First-principles data

We ran PBE+D3 on tetragonal CsAuCl3 perovskite (I4/mmm) and found that its formation energy is -1.2 eV per atom.
We ran vdW-DF2 on full-Heusler Cu2MnIn and found that its formation energy is 0.2 eV per atom.
We ran DFT (r2SCAN) on cubic Gd1 In3 (Pm-3m, no. 221) and found that its formation energy is -0.5 eV per atom.
We ran HSEsol on Au2HfAl (Fm-3m) and found that its formation energy is -0.6 eV per atom.
We ran PET-MAD (a learned potential that was trained on r2SCAN), at its own relaxed structure and not DFT's on hexagonal Au2 Nb1 (P6/mmm, no. 191) and found that its formation energy is -0.1 eV per atom.
We ran r2SCAN+D4 on ZnSc2S4 (Fd-3m) and found that its formation energy is -1.9 eV per atom.
When monoclinic Cd1 Cs1 In1 Te3 (C2/c, no. 15) is calculated with vdW-DF3-opt2, the formation energy is -0.6 eV per atom.
We ran OFR2 on seligmannite PbCuAsS3 and found that its formation energy is -0.4 eV per atom.
We ran r2SCANh on monoclinic K1 Sb1 (P21/c, no. 14) and found that its formation energy is -0.6 eV per atom. When it is measured, the formation enthalpy is -82.42 kJ/mol (298.15 K, National Bureau of Standards selected value).
We ran PBE0 on monoclinic O3 Pb1 Si1 (P2/c, no. 13) and found that its formation energy is -2.2 eV per atom. In the lab, it shows a formation enthalpy of -273.83 kcal/mol (alamosite).
When trirutile ZnSb2O6 is calculated with HSEsol, the formation energy is -1.5 eV per atom.
When alpha-Mn2O3 (Pbca, no. 61) is calculated with optB88-vdW, the formation energy is -1.9 eV per atom. Measurements on it find a formation enthalpy of -958 kJ/mol (orthorhombic).
When cubic ScN is calculated with DFT-PBEsol, the formation energy is -2.1 eV per atom. Measurements on ScN (Fm-3m) find a formation enthalpy of -75 kcal/mol, or -1.63 eV/atom (298 K).
We ran r2SCAN, corrected for spin-orbit coupling on OsAl2 (I4/mmm) and found that its formation energy is -0.6 eV per atom.
When Th3P4-type Zr3N4 is calculated with revPBE+D3, the formation energy is -1.6 eV per atom.
When zincblende BeS (F-43m, no. 216) is calculated with DFT-PBE, the formation energy is -1.1 eV per atom. Measurements on it find a formation enthalpy of -233 kJ/mol (298 K, thermochemical tables).